DFT results

orthorhombic ZrMnP₂S (space group Pbcm, #57) | r²SCAN+rVV10 (remark: the magnetic order is undecided) | maximum atomic magnetic moment μ_max: 3.07 μB | magnetization: 0.41 T | magnitude of the spin polarisation P at the Fermi energy: 15 % | FM stabilisation energy against the most favourable competing order: 2 meV per magnetic atom
triclinic SrAl₂ZrO₆ (space group P-1, #2) | DFT-r2SCAN | average volume per atom: 13.4 Å3/atom
cubic HfNi₃H (space group Pm-3m, #221) | DFT-r2SCAN | average volume per atom: 10.7 Å3/atom
trigonal Lu₃CuO₅ (space group P31m, #157) | DFT-r2SCAN | net spin moment: 0.00 μ_B/atom
orthorhombic Y₃CuTe₅ (space group Cmcm, #63) | DFT-r2SCAN | theoretical density: 5.43 g/cc | ΔE vs. competing phases: 33 meV per atom | cohesive energy: 4.46 eV per atom
monoclinic CaCrSi₂O₆ (space group C2/c, #15) | r²SCAN+U | theoretical minimum vertical gap between the valence and conduction bands: 1.63 eV
rhombohedral Mg₅V₃O₈ (space group R-3m, #166) | r²SCAN+U | shear modulus: 123 GPa | E: 298 GPa
rhombohedral TiMnH (space group R3, #146) | DFT-r2SCAN | E_f: -0.21 eV per atom
D019 Mn₃Sn | DFT-r2SCAN | average volume per atom: 16.5 Å3/atom; vs experimental value: volume 15.77 Å³/atom (diffraction)
monoclinic Bi₂CrSbS₆ (space group P2₁/c, #14) | r²SCAN+rVV10 | E_f: -0.54 eV per atom
rhombohedral Sc₃N (space group R-3m, #166) | DFT-r2SCAN | theoretical density: 3.42 g/cc | ΔE vs. competing phases: 19 meV per atom | cohesive energy: 5.30 eV per atom | N(EF): 0.38 per eV per atom
Na(H2S)(SeH) (space group C2/m) | diffusion Monte Carlo on cohesion (with LDA's fixed nodes) | diffusion Monte Carlo cohesive energy: 2.70 eV per atom
orthorhombic CrGeTe₃ (space group Fdd2, #43) | r²SCAN+rVV10 | E_f: -0.22 eV per atom
Y5N4 (space group I4/mmm) | DFT-r2SCAN | net spin moment: 0.00 μ_B/atom
BaTa4O11 (space group P6322) | r²SCANh | E_f: -3.20 eV per atom
tetragonal LiMnSb (space group P4/nmm, #129) | r²SCANh | theoretical minimum vertical gap between the valence and conduction bands: 1.67 eV | theoretical density: 4.69 g/cc | ΔE vs. competing phases: 5 meV per atom
cubic K₂LiSb₃O₉ (space group Pn-3, #201) | DFT-r2SCAN | theoretical density: 4.66 g/cc | ΔE vs. competing phases: 39 meV per atom | cohesive energy: 4.17 eV per atom
Na3HgBiO (space group Cmcm), (111) surface | DFT-r2SCAN | surface energy γ: 0.35 J/m²
monoclinic Nd₂MgIrO₆ (space group P2₁/c, #14) | DFT-r2SCAN | E_f: -2.73 eV per atom
triclinic Gd₃Y₁₃O₂₄ (space group P1, #1) | DFT-HSE06 | theoretical VBM–CBM gap: 5.52 eV
rock salt AgBr, (100) facet | DFT-r2SCAN | surface energy γ: 0.19 J/m²
defect chalcopyrite HgGa₂Se₄ (space group I-4, #82) | r²SCAN+rVV10 | theoretical VBM–CBM gap: 1.41 eV; vs experimental value: band gap 1.95 eV (single crystal, photoelectric measurements)
monoclinic CuGeO₃ (space group Cc, #9) | r²SCAN+U | theoretical minimum vertical gap between the valence and conduction bands: 1.59 eV; vs experimental value: CuGeO3 (dehydrated dioptase type, R-3): band gap 3.47 eV (powder, 300 K, UV-VIS reflectance)
Mn2PtAl (space group P4/mmm) | DFT-r2SCAN | theoretical density: 9.57 g/cc | ΔE vs. competing phases: -9 meV per atom | cohesive energy: 4.57 eV per atom | N(EF): 0.43 per eV per atom